| Formula | Space group | System | Functional | Remark | Result | measured |
|---|---|---|---|---|---|---|
| YGa2AlN4 | P3m1 | - | HSE06@PBE | - | computed band-gap energy 3.07 eV | - |
| Hf4CrN5 | I4/m, No. 87 | - | DFT-HSE06 | - | largest local spin magnetic moment μ_spin 3.229 Bohr magnetons | - |
| C | Fd-3m | +1% biaxial strain in the (001) plane | PBEsol+D3(BJ) | - | cell volume per atom 5.7 A^3/atom | unstrained C (Fd-3m): volume = 5.67 Å³/atom (313 K, diffraction) |
| ordered In0.75Ga0.25S | I-42m, No. 121 | - | DFT-PBEsol | - | cell volume per atom 23.2 A^3/atom | - |
| calcite-type zinc carbonate | - | +1% strain applied along the [1-100] axis | DFT-PBEsol | - | strain averaged over the two transverse directions -0.338 % | - |
| SbTaS4 | Cm, No. 8 | pressure: 3 GPa | PBE+D3(BJ) | - | computed band-gap energy 0.00 eV | - |
| W3NbS4Te4 | P3m1, No. 156 | - | PET-OMat-S (machine-learned potential) | doubtful: it includes the strain energy of another functional's geometry | E_f -0.46 eV per atom | - |
| Ir3NiGe2Si2 | Pm, No. 6 | - | PET-OMat-S (machine-learned potential) | - | Voigt–Reuss–Hill shear modulus 67.27 GPa; VRH Young's modulus 178.7 GPa | - |
| Ba3ZrTi2O9 | Pmm2, No. 25 | -0.8% strain applied along the [010] axis | rigid-ion Morse (force field) | doubtful | strain energy per atom 0.597 meV/atom; σ (uniaxial, tension positive) -1.791 GPa | - |
| Ba3Mg2Bi3 | P-4m2, No. 115 | - | PET-OMAD-S (machine-learned potential) | - | E_f -0.50 eV per atom | - |
| Ni2PBr | P-6m2, No. 187 | - | DFT-PBEsol | - | cell length a 3.333 Å; cell length c 6.125 Å; ρ 6.432 g/cm³; average nearest-neighbor distance ⟨dNN⟩ 2.366 Å | - |
| MgCd2Zn3O6 | Cm, No. 8 | - | MACE-MPA-0+D3(BJ) (machine-learned potential) | without LO-TO splitting | maximum zone-center phonon frequency (no LO-TO splitting) 535 cm^-1 | - |
| WMoSe4 | - | sheet | DFT-r2SCAN | doubtful: it includes the strain energy of another functional's geometry | E_f -0.57 eV per atom | - |
| LaYAl2O6 | R32, No. 155 | -1.2% strain applied along the [0001] axis | vdW-DF-cx | - | directionally averaged hole effective mass (harmonic mean) 0.979 m_e | - |
| Ag2CuIn3Sn2 | Pm, No. 6 | - | DFT (LDA) | - | E_f 0.05 eV per atom | - |
| tetragonal WSi2 | I4/mmm | -2.25% uniaxial strain along [100], other dimensions held | PET-OMAD-S (machine-learned potential) | - | strain energy per atom 8.556 meV/atom; σ (uniaxial, tension positive) -9.282 GPa | - |
| ordered Sn0.5Ge0.5 | R3m, No. 160 | - | DFT-PBE | - | computed band-gap energy 0.00 eV | - |
| BaAl2 | Fd-3m, No. 227 | - | PW91 | without LO-TO splitting | maximum zone-center phonon frequency (no LO-TO splitting) 238 cm^-1 | - |
| Sn4GeSi7 | Cm | - | DFT-r2SCAN | - | electronic density of states near the Fermi level (within about 0.4 eV) 0.105 states/eV per atom | - |
| PdNi | R-3m, No. 166 | -1.5% strain applied along the [11-20] axis | SevenNet-l3i5 (machine-learned potential) | - | strain energy per atom 1.618 meV/atom; σ (uniaxial, tension positive) -2.655 GPa | - |
| HfSnS2Se2 | P3m1 | -4.5% biaxial strain in the (0001) plane | PBE+D3(BJ) | - | strain energy per atom 49.02 meV/atom; average of the two in-plane principal stresses (tension taken as positive) -7.914 GPa | - |
| L12 Ni3Fe | - | - | DFT-PBE | - | net spin moment 1.18 Bohr magnetons per atom | saturation moment per atom = 1.2 μB (Cu3Au type, ordered, approximate) |
| potassium bromide | F-43m, No. 216 | - | GW (G0W0@PBEsol) | - | computed smallest direct gap 7.252 eV | KBr (rock salt, Fm-3m): band gap = 7.4 eV (mostly low-temperature values) |
| NdLaBr4 | - | two-dimensional crystal, ε_biax = +3% in plane | DFT-PBEsol | - | electronic density of states near the Fermi level (within about 0.2 eV) 0.977 states/eV per atom; spin polarization near EF 77.68 %; largest local spin magnetic moment μ_spin 3.445 Bohr magnetons; strain energy per atom 15.73 meV/atom; mean in-plane stress (σxx + σyy)/2 (negative in compression) 1.863 N/m | - |
| BaCdOSe | Cmcm | on the lattice of BaCoOSe | DFT-PBEsol | - | computed band-gap energy 1.38 eV | - |
| NiZnInAs | P3m1, No. 156 | - | SevenNet-0 (machine-learned potential) | - | Voigt–Reuss–Hill shear modulus 13.18 GPa; VRH Young's modulus 37.53 GPa; stiffness matrix element C11 110.9 GPa; stiffness matrix element C12 80.22 GPa; stiffness matrix element C13 64.05 GPa; stiffness matrix element C33 105.1 GPa | - |
| kesterite CZTSe | - | - | PBE+D3(BJ) | - | E_f -0.26 eV per atom | formation enthalpy = -391.91 kJ/mol (298 K, calorimetry from elements) |
| DyY | R-3m, No. 166 | - | DFT (LDA) | - | ρ 7.312 g/cm³; average nearest-neighbor distance ⟨dNN⟩ 3.426 Å; cell length a 3.426 Å; cell length c 16.86 Å; shortest Y–X distance (X any atom) 3.426 Å | - |
| AgI | Fm-3m | +1.6% biaxial strain in the (001) plane, other dimensions held | PBE+D3 | - | strain energy per atom 4.025 meV/atom; average of the two in-plane principal stresses (tension taken as positive) 1.325 GPa | - |
| WMoO6 | P4/n | - | TPSS | - | directionally averaged hole effective mass (harmonic mean) 2.620 m_e | - |
| Al5BN6 | R3, No. 146 | (0001)-plane biaxial strain: +1% | DFT-PBE | - | computed band-gap energy 4.21 eV | - |
| TiMo2ReS8 | Imm2, No. 44 | +1% strain applied along the [100] axis | GFN1-xTB (tight binding) | doubtful: it relaxed to a cell whose proportions differ from the given one's by over 8% | electronic density of states near the Fermi level (within about 0.4 eV) 0.286 states/eV per atom; strain energy per atom 0.629 meV/atom; σ (uniaxial, tension positive) 1.159 GPa | - |